Simulation summary

Experiment gives CuSbS2 (Pnma) a = 6.018, b = 3.796, c = 14.495 Å (diffraction, on the paper's own axes). Experiment gives unstrained CuSbS2 (chalcostibite, Pnma) a density of 4.95 g/cm³. According to r2SCAN, chalcostibite CuSbS₂ (-2.4% biaxial strain in the (100) plane) has a cell parameter a of 6.155 angstrom, a unit-cell edge length b of 3.701 angstrom, a c-axis length of 14.21 angstrom, a density of 5.117 g cm⁻³, a ⟨dNN⟩ of 2.315 angstrom and a minimum first-shell distance around S of 2.256 angstrom.